Computed values

Within DFT (PBE), an isolated sheet of GeS2 (germanium(IV) sulfide) is found to have a lattice constant a of 3.511 Å, a mean distance to the nearest neighbour of 2.263 Å, a height between the outermost atoms of 2.857 Å, a shortest distance from S to its first shell of neighbours of 2.263 Å and a longest distance from S to its first shell of neighbours of 2.263 Å.

FeGeSi (space group Ima2) (ferromagnetic (110) sheets with alternating magnetization) was studied in DFT (PBE), where its net magnetic moment equals 0.0 μB/atom.

Hg2SeTe (space group Amm2) was studied in DFT (PBE), where its formation energy equals 0.0 eV/atom.

MgZnCl4 (space group P2/m) was studied in PBE+D3(BJ), where its volume equals 22 Å³/atom.

Within r2SCAN meta-GGA, Ca3Ga8 (space group Immm) (-1% equibiaxial strain in (001)) is found to have a density of states within about 0.4 eV of the Fermi level of 0.308 states/eV per atom, an energy relative to the unstrained cell of 1.781 meV/atom and a mean in-plane stress, positive in tension of -1.378 GPa.

Within DFT (PBE), V2Nb (space group P-3m1) is found to have a density of states within about 0.2 eV of the Fermi level of 1.666 states/eV per atom.

KLaHf2O6 (space group I-42m) was studied in LAK, where its formation energy equals -3.7 eV/atom.

Within DFT (PBE), RuIr2Co (space group C2/m) is found to have a lattice constant a of 8.842 Å, a lattice constant b of 2.689 Å, a lattice constant c of 4.617 Å, a density of 16.74 g/cm³, a mean distance to the nearest neighbour of 2.652 Å and a β of the conventional cell of 100.3 °.

RbHSO4 (rubidium bisulfate) (space group P21/c) was studied in DFT (PBEsol), where its shear modulus (Hill average) equals 7.25 GPa, its Young's modulus (Hill average) equals 18.78 GPa, its Poisson's ratio (Hill average) equals 0.296, its longitudinal speed of sound in a polycrystal equals 2.908 km/s and its transverse speed of sound in a polycrystal equals 1.565 km/s.

Within r2SCAN meta-GGA, Th2Ga (space group I4/mcm) is found to have a volume of 28 Å³/atom. Experimentally, it has a volume of 27.75 Å³/atom (diffraction).

Within DFT (PBE), CdZn3Te4 (space group Amm2) (+0.8% axial strain in the [001] direction) is found to have an energy relative to the unstrained cell of 0.194 meV/atom and a uniaxial stress, positive in tension of 0.284 GPa.

Within DFT (PBE), SbNbO4 (space group P-6m2) (remark: doubtful: it includes the strain energy of another functional's geometry) is found to have a formation energy of -1.2 eV/atom.